DFT results

## Sc2Co3Ga in R-3m, +1% uniaxial strain along [1-100]
DFT-HSE06 results
computed E$_{gap}$: 0.0 eV

## Bi1 Ca1 Cl1 O2 in Cmcm, orthorhombic
DFT-HSE06 results
computed E$_{gap}$: 4.6 eV

## Cd3 In1 in Pm$\bar{3}$m, cubic
DFT-HSE06 results
computed E$_{gap}$: 0.0 eV

## Cd1 N2 Si1 in R$\bar{3}$m, rhombohedral, fixed CdCN$_{2}$ cell
HSE03 results
computed E$_{gap}$: 0.0 eV

## As2 Ba1 Hf1 O8 in P$\bar{3}$, trigonal
DFT (LDA) results
computed E$_{gap}$: 4.0 eV

## Co1 Cr1 O3 in R$\bar{3}$, rhombohedral
revPBE0 results
remark: doubtful
computed E$_{gap}$: 4.2 eV

## L21 NbFe$_{2}$Al, -1% equibiaxial strain in (110)
LAK results
computed E$_{gap}$: 0.7 eV

## ZnTe in F-43m, at 4 GPa
TASK results
computed E$_{gap}$: 3.0 eV
experimental value: ZnTe (F-43m) at ambient pressure: band gap 2.3 eV (300 K)

## S2 Se2 Sn1 Ti1 in C2, monoclinic
DFT-r2SCAN results
computed E$_{gap}$: 0.9 eV

## InAlP2 in R3m
DFT-HSE06 results
computed E$_{gap}$: 1.9 eV
experimental value: Al0.5In0.5P (alloy, F-43m): smallest direct gap 2.61 eV (film, 6e+17 carriers per cm³, p-type cladding layer in laser structure, photoreflectance)

## Br6 Ca2 Pb1 in C2/m, monoclinic
GW (G₀W₀@PBE) results
computed E$_{gap}$: 5.0 eV

## Cu1 Sn2 Ti6 in P$\bar{6}$2m, hexagonal
DFT-HSE06 results
computed E$_{gap}$: 0.0 eV

## Ag2PdPt5 in Amm2
DFT-HSE06 results
computed E$_{gap}$: 0.0 eV

## double perovskite Sr2AlTaO6 in Fm-3m
DFT-HSE06 results
computed E$_{gap}$: 5.3 eV

## Bi2 O2 Sr5 in P4/mmm, tetragonal
DFT-HSE06 results
computed E$_{gap}$: 1.2 eV

## Ca1 In2 O6 Sn1 in R3, rhombohedral, at 12 gigapascals
optB88-vdW results
computed E$_{gap}$: 2.3 eV

## Co1 Sc1 Si1 in P4/nmm, tetragonal, fixed LuCoSi cell
optB88-vdW+U results
computed E$_{gap}$: 0.0 eV

## Cu1 Ge1 La2 in Fm$\bar{3}$m, cubic
DFT-HSE06 results
computed E$_{gap}$: 0.0 eV

## Mo1 Ru2 V3 in P4/mmm, tetragonal
DFT-HSE06 results
computed E$_{gap}$: 0.0 eV

## Br4 I2 In1 Rb2 Sc1 in P$\bar{1}$, triclinic
DFT-HSE06 results
computed E$_{gap}$: 3.1 eV

## sinoite (disilicon dinitride oxide), +4.5% equibiaxial strain in (001)
B1WC results
computed E$_{gap}$: 5.8 eV

## CaMgS2 in P4/mmm, +3.6% biaxial strain in the (001) plane
DFT (LDA) results
computed E$_{gap}$: 2.0 eV

## Pb4SSeTe2 in R3m
r2SCAN0 results
computed E$_{gap}$: 2.2 eV

## La4Se3O4 in Amm2
DFT-HSE06 results
computed E$_{gap}$: 2.1 eV
experimental value: band gap 1.9 eV (powder, diffuse reflectance)

## Cd1 Sn1 Te2 in P3m1, trigonal, biaxially strained by +3% in the (0001) plane, cell otherwise fixed
r2SCAN+rVV10 results
computed E$_{gap}$: 0.3 eV

## Ca2 O6 Ti1 Zr1 in C2/m, monoclinic
r2SCAN0 results
computed E$_{gap}$: 5.5 eV

## Ge7 Si4 Sn1 in P3m1, trigonal
HISS results
computed E$_{gap}$: 0.6 eV

## Cu1 Rb1 Se1 in I4/mmm, tetragonal
AK13 results
computed E$_{gap}$: 2.2 eV

## Ba2YTaO6 in I4/m
evGW0@r2SCAN results
computed E$_{gap}$: 5.5 eV
experimental value: Ba2YTaO6 (Fm-3m): band gap 4.6 eV (powder, diffuse reflectance)

## SiGe in P-3m1
M05 results
computed E$_{gap}$: 1.7 eV
experimental value: Si0.5Ge0.5 (alloy, amorphous): optical gap 1.43 eV (film, hydrogenated a-Si,Ge:H, about 50 at.% Ge, magnetron sputtered, Tauc plot)

## Be1 Cd3 S2 Se2 in R3m, rhombohedral
GW (G₀W₀@r2SCAN) results
computed E$_{gap}$: 1.9 eV

## F6 K1 Rh1 Sr1 in P312, trigonal, biaxially strained by +1.5% in the (11$\bar{2}$0) plane, cell otherwise fixed
DFT-HSE06 results
computed E$_{gap}$: 4.5 eV